Ca2B2SiO7 (P-421m): calculated and measured properties

Lattice constant c. Measurements give 4.818 Å (diffraction). Calculations give 4.818 Å with r2SCAN and 4.817 Å with HSE06.

Volume. In the lab it is 10.19 Å³/atom (diffraction). Calculations give 10.07 Å³/atom with PBEsol, 10.11 Å³/atom with HSE06, 10.03 Å³/atom with r²SCAN+D4, 10.07 Å³/atom with PET-OMAD-S (machine-learned potential), 10.46 Å³/atom with MACE-MPA-0 (machine-learned potential), 10.42 Å³/atom with SevenNet-0 (machine-learned potential), 10.02 Å³/atom with r²SCAN+rVV10, 10.1 Å³/atom with r2SCAN and 10.04 Å³/atom with r²SCANh.

Lattice constant a. Measurements give 7.125 Å (diffraction). Calculations give 7.096 Å with HSE06 and 7.114 Å with r2SCAN.